We ran LDA on tetragonal Na₂Au₂TeSe (P4mm) and found that its min. optical phonon freq. at Γ (imag. as negative) is -66.83 cm⁻¹. When hexagonal Si₂CGe (P6̄m2) (P = 4 GPa) is calculated with rev-vdW-DF2, the volume is 14.9 Å^3/atom. When cubic copper (Fm3̄m) (P = 6 GPa) is calculated with GFN1-xTB (tight binding), the volume is 13.0 Å^3/atom. In experiments on Cu (Fm-3m) at ambient pressure, the volume is 11.81 Å³/atom (diffraction). We ran PBE+D4 on a two-dimensional crystal of indium monoselenide and found that its hole effective mass mh* harmonically averaged over directions is 3.461 m₀. We ran PET-MAD-S 1.6 (machine-learned potential) on Si8CGe7 (C2) and found that its min. optical phonon freq. at Γ (imag. as negative) is 101.5 cm⁻¹. When Pb3ZnSe4 (R-3m) is calculated with GFN1-xTB (tight binding), the volume is 24.9 Å^3/atom. When Au3Ag2In2Sn3 (C2/m) is calculated with PET-OMat-S (machine-learned potential), the bulk elastic modulus is 54 GPa. We ran PBE on orthorhombic Ba₂ZrTiO₆ (Pmm2) (P = 6 GPa) (remark: doubtful) and found that its conduction-band effective mass is 0.90 m₀. We ran SevenNet-0 (machine-learned potential) on trigonal In₂BAs₃ (P3m1) and found that its volume is 23.7 Å^3/atom. When tetragonal ZrSi₅N₈ (I4̄) (+0.8% uniaxial deformation along [100]) is calculated with HSE06@PBE, the calculated direct gap Eg,dir is 4.543 eV. We ran PET-MAD-S 1.6 (machine-learned potential) on antiperovskite Sc₃InC (remark: without LO-TO splitting) and found that its maximum zone-center phonon frequency (no LO-TO splitting) is 459 cm⁻¹. When cubic Ba₂HfZrO₆ (Fm3̄m) (-3% (001) biaxial strain, out-of-plane dimension fixed) is calculated with PBEsol (remark: doubtful), the hole effective mass mh* harmonically averaged over directions is 1.134 m₀.